Computed values

A15 Nb3Sn in Pm-3n, cubic by DFT-PBE => cell volume per atom 18.7 Å^3/atom [observed: volume 18.49 Å³/atom (diffraction)]
ZrSnS3Se in P3m1 by r2SCAN+D3(BJ) => calculated largest spacing between adjacent energy levels near the Fermi level 1.003 eV, calculated E_gap (HOMO-LUMO) 1.003 eV
alpha′-Ag3In in Pm-3m, cubic, (111) surface plane, 9.8 Å film by DFT-PBE => density of states N(E) averaged over approximately EF ± 0.2 eV 0.419 states/eV per atom
monoclinic GaAlO3, (100) surface plane, 11.5 Å film by SCAN => EA 3.15 eV
Y6Sc4InGaN12 in C2/m, monoclinic by rev-vdW-DF2 => CBM effective mass 0.26 m_0
Si3C, (11-20) slab, about 8 Å thick, with Ge for the outermost Si by DFT-PBE => density of states N(E) averaged over approximately EF ± 0.2 eV 0.268 states/eV per atom
TaWN2 in Imm2, orthorhombic, (100) surface plane, 7.3 Å film by DFT-PBE => density of states N(E) averaged over approximately EF ± 0.2 eV 0.430 states/eV per atom
SiH in P-3m1, trigonal by DFT (LDA) => calculated direct band gap 1.940 eV
PdAs2 in C2/c, (001) surface, 10.6 Å film by DFT-PBE (remark: doubtful: it includes the strain energy of another functional's geometry) => surface energy per unit area 1.13 J/m2
NaAgPtH4 in I-4m2, tetragonal by DFT-r2SCAN => formation enthalpy -0.17 eV per atom
MgZn2SeTe2 in Imm2, (100) surface, 4.3 Å film by PBE0@PBE => calculated direct band gap 4.022 eV
chalcopyrite AgGaSe2, (110) surface plane, 4.2 Å film by HSE06@PBE => calculated energy band gap 3.17 eV [observed: bulk AgGaSe2 (I-42d): band gap 1.81 eV (298 K, direct)]
CuPt-type Ga2AsSb, (11-20) surface plane, 6.4 Å film by PET-OMat-S (machine-learned potential) => surface energy per unit area 0.47 J/m2
AlB2-type TiB2 by DFT (LDA) => density of states N(E) averaged over approximately EF ± 0.4 eV 0.130 states/eV per atom
HfPdSi in Pnma, (001) surface, 11.3 Å film by DFT-PBE => calculated energy band gap 0.00 eV
CdZnS2, (11-20) slab, about 8 Å thick (on the ordered crystal's own axes), with Te for the outermost S by DFT-PBEsol => mean NN distance 2.372 angstrom, geometric thickness (center to center of the outermost atoms) 7.430 angstrom, minimum distance d_min from a substitution site to any atom in the rest of the slab 2.559 angstrom